According to r2SCAN+D3(BJ), Ag<sub>2</sub>AlGaO<sub>4</sub> [P-3m1] (3/3 SL) has a volume of 11 Å³/atom.
At the SevenNet-l3i5 (machine-learned potential) level, Sc<sub>3</sub>BiS<sub>2</sub> [Immm] shows a volume of 21 Å³/atom.
According to r²SCAN, Cr2FeGa [Immm] has a volume of 11 Å³/atom.
According to r2SCAN+D3(BJ), W<sub>2</sub>HfVS<sub>8</sub> [Pma2] (2/2 SL) has a volume of 19 Å³/atom.
According to MACE-MPA-0 (machine-learned potential), ordered Ta<sub>0.5</sub>Nb<sub>0.5</sub>Pd<sub>3</sub> [P2<sub>1</sub>/m] (2/2 SL) has a volume of 16 Å³/atom.
According to PBEsol, Ta5V5Ru2 [Pmmm] (1 + 1 superlattice) has a volume of 15 Å³/atom.
According to HSE06, SrCaVO<sub>3</sub> [P2/c] (2/2 SL) (remark: not the ground state) has a volume of 13 Å³/atom.
At the MACE-MPA-0 (machine-learned potential) level, CeCoSiH [P4/nmm] shows a volume of 14 Å³/atom.
According to PET-OMAD-S (machine-learned potential), TiSi2-type titanium digermanide has a volume of 15 Å³/atom. Experimentally, it has a volume of 15.97 Å³/atom (diffraction).
According to vdW-DF2, Hf2ZrScNb4 [Cmm2] (2 + 2 superlattice) has a volume of 21 Å³/atom.
According to PBEsol, Ni4In3Sn3 [P2/c] (2 + 2 superlattice) has a volume of 18 Å³/atom.
According to r²SCAN, YBiO<sub>3</sub> [P-3m1] (2/2 SL) has a volume of 14 Å³/atom.
According to r2SCAN+SOC, alpha-VIr has a volume of 14 Å³/atom. Experiment gives it a volume of 13.67 Å³/atom (diffraction).
At the PET-OMat-S (machine-learned potential) level, In<sub>2</sub>N [P6<sub>3</sub>mc] shows a volume of 18 Å³/atom.
At the PET-MAD-S 1.6 (machine-learned potential) level, BaSrMgZnN [Pmmm] (3/3 SL) shows a volume of 26 Å³/atom.
At the HSE06 level, Hg<sub>2</sub>MgSSe<sub>4</sub>TeZn<sub>3</sub> [Cm] (1 + 1 superlattice) shows a volume of 26 Å³/atom.
At the LDA level, TiW [Pm-3m] shows a volume of 15 Å³/atom.
At the rev-vdW-DF2 level, SnPbO<sub>2</sub> [Pmn2<sub>1</sub>] (2/2 SL) shows a volume of 19 Å³/atom.
According to EAM (force field), FeNiPd<sub>3</sub>Au [Pmma] (2/2 SL) has a volume of 14 Å³/atom.
According to r²SCAN, VWB<sub>4</sub> [Pmma] (2/2 SL) has a volume of 8 Å³/atom.
According to LDA, BaPtSnGe<sub>2</sub> [I4mm] has a volume of 22 Å³/atom.
At the MACE-MPA-0 (machine-learned potential) level, Ge<sub>2</sub>SnPbC<sub>2</sub> [Imm2] (1/1 SL) (remark: doubtful: the cells may differ in a second way, such as a distortion that only some of them made, so their differences needn't come from the stated change) shows a volume of 20 Å³/atom.
According to PBEsol, Hf<sub>4</sub>RuRh<sub>3</sub> [Amm2] has a volume of 17 Å³/atom.
At the HSE06 level, orthorhombic gallium(III) selenide shows a volume of 26 Å³/atom. Measurements on Ga2Se3 (Cc) find a volume of 24.56 Å³/atom (diffraction).
According to PBEsol, AuAlSn [Pmmn] (2/2 SL) has a volume of 21 Å³/atom.
According to r²SCAN, zircon lutetium orthovanadate has a volume of 13 Å³/atom. Experiment gives it a volume of 12.80 Å³/atom (298 K, diffraction).
At the MACE-MPA-0 (machine-learned potential) level, PdPt<sub>2</sub>NiSiGe [P3m1] (3/3 SL) shows a volume of 15 Å³/atom.
According to PET-OMat-S (machine-learned potential), Y<sub>2</sub>Cr<sub>2</sub>In [Cmmm] (remark: doubtful: it relaxed to a cell whose proportions differ from the given one's by over 8%) has a volume of 23 Å³/atom.
At the PBEsol level, Co<sub>2</sub>Ni<sub>2</sub>In<sub>2</sub>BiSb [Pm] (1/1 SL) shows a volume of 17 Å³/atom.
At the PBEsol level, V<sub>2</sub>InC [P6<sub>3</sub>/mmc] shows a volume of 13 Å³/atom.
At the r²SCAN level, InSn [P4/mmm] (3/3 SL) shows a volume of 27 Å³/atom.
According to PBEsol, V<sub>2</sub>Cu<sub>2</sub>AlIn [P4mm] (1/1 SL) has a volume of 14 Å³/atom.